When Os2Fe4GaSn (#38) (-1.2% biaxial strain in the (010) plane) is calculated with DFT-LDA, the electronic DOS in a window of about ±0.2 eV centered on the Fermi energy is 1.163 states/eV per atom, the degree of spin polarisation around E_F is -27.11 % and the maximum local spin moment is 1.967 Bohr magnetons.

When SrRuO3 (P21/m) is calculated with HSE06 hybrid DFT, the atomic volume is 12.4 Å³ per atom. In the lab, SrRuO3 (Pnma) shows a volume of 12.08 Å³/atom (diffraction).